DFT results

Crystal & Symmetry & Case & experiment & Method & Remark & Result \\
\hline
Ag6TeS6 & R-3m & - & - & HSE & - & energy of formation 0.0 eV/atom \\
AuTi4AsC2 & P-6m2 & - & - & r²SCAN & - & density 7.455 g/cm³; mean distance to the nearest neighbour 2.288 Å; lattice constant a 3.132 Å; lattice constant c 12.78 Å; mean distance from the C site to its 6 nearest neighbours 2.141 Å \\
ZnSrP & C2/m & - & - & PBEsol+D3(BJ) & doubtful & hole mass (harmonic mean over directions) 0.616 m_e \\
Cu4FeS4 & I-42m & - & - & HISS & - & volume 17 Å³/atom \\
TeBr3 & Cm & at 1 GPa & - & r²SCAN+D4 & - & volume 32 Å³/atom \\
Cu3ZnO4 & Pmm2 & - & - & PBEsol+SOC & - & density of states within about 0.2 eV of the Fermi level 0.486 states/eV per atom; largest spin moment on one atom 0.000 μB \\
AuFrSe & Cmcm & - & - & PBE0 & - & calculated band gap 2.8 eV \\
NiAgHf2 & Amm2 & - & - & DFT-LDA & - & calculated band gap 0.0 eV \\
VMoTa2C4 & Pmm2 & - & - & GGA-PBEsol & - & density of states within about 0.2 eV of the Fermi level 0.773 states/eV per atom; shear modulus (Hill average) 157.0 GPa; Young's modulus (Hill average) 404.1 GPa; Poisson's ratio (Hill average) 0.287; longitudinal speed of sound in a polycrystal 6.908 km/s; transverse speed of sound in a polycrystal 3.773 km/s \\
Ni2LaCaSi4 & Amm2 & - & - & GGA-PBEsol & - & density of states within about 0.2 eV of the Fermi level 0.422 states/eV per atom \\
Mg2BaSb2O8 & R-3 & - & - & WC & doubtful: it includes the strain energy of another functional's geometry & energy of formation -2.0 eV/atom \\
GaIrSrBa & R3m & - & - & HSE & - & calculated band gap 0.0 eV \\
rutile-type ZrO2 & P42/mnm & under 6 GPa & ZrO2 (P21/c) at ambient pressure: volume 11.73 Å³/atom (298 K, diffraction) & r²SCAN & - & volume 13 Å³/atom \\
alpha-SeO2 & - & under biaxial strain of -1% in the (001) plane & - & r²SCAN+D3(BJ) & - & calculated smallest direct gap 4.286 eV \\
LuRbS2 & P63/mmc & - & LuRbS2 (R-3m): volume 26.25 Å³/atom (293 K, diffraction) & rev-vdW-DF2 & - & volume 26 Å³/atom \\
PbCd3STe3 & P3m1 & lattice parameters set to Cd3HgSTe3 values & - & PET-OMat-S+D3(BJ) (machine-learned potential) & without LO-TO splitting & top optical phonon 272 cm-1 \\
AlTa2 & I4/mmm & - & - & HSEsol & - & density of states within about 0.2 eV of the Fermi level 0.674 states/eV per atom; mean Fermi velocity 4.329 10⁵ m/s \\
BaLiSb & P4/nmm & - & - & r²SCAN & - & lattice constant a 4.968 Å; lattice constant c 7.593 Å; density 4.715 g/cm³; mean distance to the nearest neighbour 3.110 Å \\
CuNiTiSi2 & I-4m2 & - & - & DFT-LDA & - & energy of formation -0.5 eV/atom \\
CsPb2F5 & I4/mmm & -1.6% uniaxial strain along [100] & - & WC & - & energy relative to the unstrained cell 1.057 meV/atom; uniaxial stress, positive in tension -1.085 GPa \\
Ag3SbO4 & R3c & - & - & BLYP & - & density of states within about 0.4 eV of the Fermi level 0.399 states/eV per atom \\
B8 MgTe & - & - & MgTe (P63mc): volume 33.00 Å³/atom (diffraction) & DFT-LDA & - & volume 26 Å³/atom \\
ordered Ca5Mg0.5Cd0.5 & I4/mmm & - & - & HSE & - & volume 39 Å³/atom \\
Zn3CdMg2Se6 & P3m1 & - & - & HSE & - & density 5.716 g/cm³; mean distance to the nearest neighbour 2.700 Å; lattice constant a 3.843 Å; lattice constant c 18.87 Å; mean distance from the Se site to its 6 nearest neighbours 2.720 Å \\
CdRb2Cl4 & I4/mmm & - & - & vdW-DF-cx & - & calculated band gap 3.3 eV \\
Sn4Cu3 & C2/m & - & - & GGA-PBEsol & - & elastic Debye temperature 227.4 K \\
Sn3GeTe4 & Pm & - & - & r²SCAN+rVV10 & without LO-TO splitting & top optical phonon 174 cm-1 \\
NbTaC & Cm & - & - & DFT-LDA & doubtful: it includes the strain energy of another functional's geometry & energy of mixing from Nb2C and Ta2C in the P-31m structure -1.208 meV/atom \\
RhCu2Al & F-43m & - & - & BEEF-vdW & - & volume 13 Å³/atom \\
ordered Sn0.5Ge0.5 & Pmma & under 4 GPa & - & SOGGA & - & calculated band gap 0.0 eV \\
Bi3S3O2 & I4/mmm & under uniaxial strain of +3% in the [100] direction & - & r²SCAN+D3(BJ)-ATM & - & energy relative to the unstrained cell 5.680 meV/atom; uniaxial stress, positive in tension 2.957 GPa \\
AlIn2BN4 & I-4 & under uniaxial strain of -1% in the [110] direction & - & PBEsol on HSE06 bands+SOC & - & electron mobility at 300 K (mean over directions) 578.6 cm²/(V s); electron mobility at 300 K (along the stress) 611.1 cm²/(V s); electron mobility at 300 K (across the stress, on average) 562.3 cm²/(V s); hole mobility at 300 K (mean over directions) 39.97 cm²/(V s); hole mobility at 300 K (along the stress) 42.39 cm²/(V s); hole mobility at 300 K (across the stress, on average) 38.76 cm²/(V s) \\